Computed values

compound, symmetry, system, method, remark, ionization potential [eV], observed
wurtzite CdO(11-20), -, film 7.3 angstroms in thickness, PBE+D3, -, 5.93, -
zinc-blende GaP, F-43m, "(110) surface, 3.8 Å film", HSE06@PBE, -, 6.04, ionisation energy = 6.01 eV ((110) face)
BiSnSbTe4, "R-3m, no. 166", "2D sheet, 2L", LAK, -, 4.69, -
MgO, -, "(001) film, about 8 Å thick", HSE06@PBE, -, 6.48, -
Hg2STe, R3m, "(11-20) surface, 4.4 Å film", PBEsol, -, 5.26, -
B2NP(11-20), "R3m, no. 160", film 5.8 angstroms in thickness, PBE, -, 5.16, -
Ruddlesden-Popper SnBa2O4(001), "I4/mmm, no. 139", film 6.6 angstroms in thickness, PBE, -, 3.14, -
CuCa2O3(010), "Immm, no. 71", film 7.6 angstroms in thickness, r²SCAN, -, 4.16, -
thortveitite-type In2Si2O7(110), -, film 10.4 angstroms in thickness, LDA, -, 7.54, -
NaC(110), "I4_1/acd, no. 142", film 4.8 angstroms in thickness, PBE, -, 4.63, -
zincblende InSb(110), "F-43m, no. 216", film 14.1 angstroms in thickness, PW91, -, 4.40, "ionisation energy = 4.77 eV (single crystal, (110) face, photoelectric threshold)"
BiP(11-20), "R3m, no. 160", film 10.2 angstroms in thickness, PW91, -, 4.51, -
rutile SnO2(001), "P4_2/mnm, no. 136", film 8.0 angstroms in thickness, PBE+D3(BJ), -, 6.35, SnO2 (P42/mnm): ionisation energy = 8.6 eV
diamond-cubic Ge, Fd-3m, "(111) surface, 19.7 Å film, hydrogen-capped", PBE, -, 4.19, -
ordered GeS0.5Te0.5(010), "Cm, no. 8", film 6.0 angstroms in thickness, LDA, -, 4.97, -
1T-PtSe2, "P-3m1, no. 164", "2D sheet, 1 monolayer", r²SCAN, -, 5.95, -
BiSb3Se2Te4, "Cm, no. 8", "2D sheet, 1 monolayer", PBEsol+D3(BJ), -, 5.11, -
rhombohedral Bi2Se3, R-3m, "sheet, 1 layer", PBE+D3(BJ), -, 5.94, -
Al2GaP3(11-20), "P3m1, no. 156", film 7.7 angstroms in thickness, WC, -, 5.65, -
Pt2HfSe6, "C2/m, no. 12", "2D sheet, 1 monolayer", PBE, -, 5.25, -
WSeTe, -, "neutral Te-on-Se antisite in a sheet, 36-atom cell", PBEsol, doubtful, 5.26, -
CdGeN2(11-20), "P3m1, no. 156", film 4.9 angstroms in thickness, PBEsol, -, 5.35, -
GeSiO4, P21, "(001) surface, 21.4 Å film", PBE, -, 8.07, -
BiLiO3(11-20), "R-3c, no. 167", film 10.8 angstroms in thickness, LDA, -, 7.63, -